1. EuPdGe [P21/c]: r2SCAN volume 21.9 Å³/atom [measured: volume 22.18 Å³/atom (diffraction)]
2. Tl$_{2}$FeSe$_{2}$ [#12]: r²SCAN+rVV10 volume 26.7 Å³/atom
3. Y$_{2}$HgO$_{4}$ [#227]: PBE volume 16.2 Å³/atom
4. double perovskite Ba$_{2}$LuNbO$_{6}$: HSE06 volume 14.7 Å³/atom